Q: What does SevenNet-l3i5+D3(BJ) (machine-learned potential) give for ordered CuIn0.5Al0.5O2 in C2/m, no. 12?
A: The lowest zone-center optical phonon frequency (negative if imaginary) is 103.5 cm^-1.

Q: What does MACE-MPA-0 (machine-learned potential) give for TiSiC2 in P6_3mc, no. 186?
A: The lowest zone-center optical phonon frequency (negative if imaginary) is 97.35 cm^-1.

Task: estimate the GGA-PBE result for the neutral point defect V(Sb) (next to 1 Cd and 3 Sn) in CdSnSb2 in R3m, no. 160 (relative to the pure elements, supercell of 28 atoms) (remark: doubtful: it includes the strain energy of another functional's geometry).
Answer: formation enthalpy 0.79 eV

Task: estimate the GGA-PBE result for the neutral point defect H(i) in ordered Zn0.25Cd0.75Se in P-43m, no. 215 (relative to the pure elements, supercell of 32 atoms).
Answer: formation enthalpy 1.65 eV

Task: estimate the PBE+D3(BJ) result for a nanosheet of HfTaSe4 in P2/m, no. 10 (1-layer).
Answer: cleaving energy 0.54 J/m2

Task: estimate the GGA-PBE result for the bcc W (110) surface (4.5 Å thick film).
Answer: vacuum work function 4.55 eV
As measured, it has a work function of 5.3 eV (single crystal, (110) face, approximate consensus of macroscopic specimens).

Q: What does GGA-PBE give for the fcc Cu (110) surface (5.1 Å thick film)?
A: The theoretical band-gap energy is 0.00 eV.
Experiment gives bulk Cu (Fm-3m) a band gap of 0 eV (a metal, no gap).

Task: estimate the rVV10 result for a nanosheet of 3R-MoSe2 (4L).
Answer: average electron effective mass 0.64 m_0

Q: What does r²SCAN give for the ordered W0.5Mo0.5 (010) surface in Cmme, no. 67 (8.9 Å thick film)?
A: The vacuum work function is 4.75 eV.

Task: estimate the RPBE result for the (11-20) surface of O3-NaScO2 in R-3m (6.3 Å film).
Answer: electron affinity 0.80 eV

Q: What does GGA-PBE give for the point defect Al(Sn) (site 2 of 2) in ordered Sn0.2Si0.8 in Cm, no. 8 (substituted fraction x = 1/6) (remark: doubtful)?
A: The total spin magnetic moment of the cell is 0.121 μB and the maximum spin magnetic moment on a single atom is 0.009 μB.

Task: estimate the WC result for the TiAu2 (001) surface in I4/mmm, no. 139 (8.5 Å thick film).
Answer: average DOS within approximately ±0.2 eV of the Fermi level 1.114 states/eV per atom, spin polarization near EF 13.34 % and maximum spin magnetic moment on a single atom 0.132 μB

Task: estimate the GGA-PBE result for the C (110) surface in Fd-3m, no. 227 (5.0 Å film with H-terminated surfaces).
Answer: theoretical band-gap energy 2.33 eV
When bulk C (diamond, Fd-3m) is measured, the band gap is 5.45 eV (298 K).

Task: estimate the GGA-PBEsol result for the ordered SnS0.2Se0.8 (11-20) surface in R-3m, no. 166 (4.2 Å thick film).
Answer: ionization potential (IP) 4.82 eV

Task: estimate the GGA-PBE result for the point defect N(O) (site 2 of 3) in Al2O3 in R3m, no. 160 (8.33% N-doped, under -2% (0001) epitaxial strain) (remark: doubtful).
Answer: unit-cell parameter c 18.05 angstrom, average distance from the dopant site to its 4 nearest neighbors 2.036 angstrom and per-atom volume change ΔV/V0 2.271 %

Task: estimate the GGA-PBEsol result for the neutral point defect V(Cu) in L11 NiCu (calculated in a cell of 32 atoms).
Answer: mean outward displacement of first-shell atoms from the defect site -0.034 angstrom and largest displacement magnitude among host-lattice atoms 0.046 angstrom